{"compound": "hcp Sc", "space_group": "P6_3/mmc, hexagonal", "system": "ε_biax = +1.5% in the (10-10) plane", "method": "r2SCAN", "remark": "without LO-TO splitting", "top optical phonon [cm-1]": 224, "lab value": "unstrained Sc (P63/mmc): highest zone-centre phonon 230.5 cm⁻¹ (inelastic neutron scattering)"}